Simulation summary

With DFT (PBE), we obtain for InTe (space group Fm-3m) a density of states within about 0.4 eV of the Fermi level of 0.417 states/eV per atom. Calculations on Ti2AgIn (space group P4mm) with DFT-LDA yield a density of states within about 0.4 eV of the Fermi level of 0.941 states/eV per atom. With PBE+D3(BJ), we obtain for a neutral S-on-W antisite in WTiS2Te2 (space group P-6m2) (24-atom cell) a density of states within about 0.4 eV of the Fermi level of 0.541 states/eV per atom, a spin polarisation near the Fermi level of 15.63 %, a net spin moment of the cell of 1.447 μB and a largest spin moment on one atom of 0.305 μB. With DFT (PBE), we obtain for Sb substituting for In in rock-salt InSe (space group Fm-3m) (1 in 16) a density of states within about 0.4 eV of the Fermi level of 0.452 states/eV per atom. With DFT (PBE), we obtain for niobium at the tantalum position (Nb(Ta)) in ditantalum silicide (space group Ibam) (doped with 6.25% niobium and biaxially strained by -1% in the (100) plane) a density of states within about 0.4 eV of the Fermi level of 0.581 states/eV per atom. Calculations on MnTe (space group P63/mmc) with DFT (PBEsol) (remark: not the ground state) yield a density of states within about 0.4 eV of the Fermi level of 1.022 states/eV per atom, a spin polarisation near the Fermi level of -38.60 % and a largest spin moment on one atom of 3.490 μB. As measured, it has an ordered moment of 4.62 μB (for Mn, at 2 K, by neutron diffraction, on a single crystal). With DFT (PBEsol), we obtain for Sc2Ta2Al3GaSi4 (space group C2) a density of states within about 0.4 eV of the Fermi level of 0.654 states/eV per atom. Calculations on Hf3Zn2CoGa3 (space group P-6) with DFT (PBEsol) yield a density of states within about 0.4 eV of the Fermi level of 0.478 states/eV per atom. With r2SCAN+D4, we obtain for nitrogen at the oxygen position (N(O)) (3-fold site) in monoclinic barium bismuthate (space group C2/m) (16.7% N-doped) a density of states within about 0.4 eV of the Fermi level of 0.122 states/eV per atom. With DFT-LDA, we obtain for TiRuO4 (space group P-421m) a density of states within about 0.4 eV of the Fermi level of 0.516 states/eV per atom. With DFT (PBEsol), we obtain for Lu2LaIn5Ga4 (space group Pmm2) a density of states within about 0.4 eV of the Fermi level of 0.428 states/eV per atom. Calculations on Bi substituting for Sn in a sheet of SnPtSe4 (16.7% Bi) with DFT (PBEsol) yield a density of states within about 0.4 eV of the Fermi level of 0.122 states/eV per atom. With DFT (PBEsol), we obtain for NiSbS (space group P213) a density of states within about 0.4 eV of the Fermi level of 0.434 states/eV per atom. Calculations on VNbC2 (space group C2/m) with r2SCAN meta-GGA yield a density of states within about 0.4 eV of the Fermi level of 0.442 states/eV per atom. Calculations on WMoO2S2 (space group P-6m2) (biaxially strained by -1% in the ordered crystal's own (0001) plane) with DFT-LDA yield a density of states within about 0.4 eV of the Fermi level of 0.153 states/eV per atom. With vdW-DF-cx, we obtain for SrCu2Sb2 (space group P4/nmm) a density of states within about 0.4 eV of the Fermi level of 0.285 states/eV per atom.